Ba3Si4 (space group Immm) by MACE-MPA-0 (machine-learned potential) → formation energy per atom -0.43 eV per atom [measured: Ba3Si4 (P42/mnm): formation enthalpy = -354.9 kJ/mol (powder, Knudsen effusion vapour pressures)]
Li3AsSe4 (space group P-43m) by r²SCAN → formation energy per atom -0.80 eV per atom
Ca₃CrO₆ (space group R3) by RPA@r2SCAN → formation energy per atom -2.54 eV per atom
AgMnI₄ (space group C2) by r²SCAN (remark: not the ground state; doubtful: it includes the strain energy of another functional's geometry) → formation energy per atom -0.59 eV per atom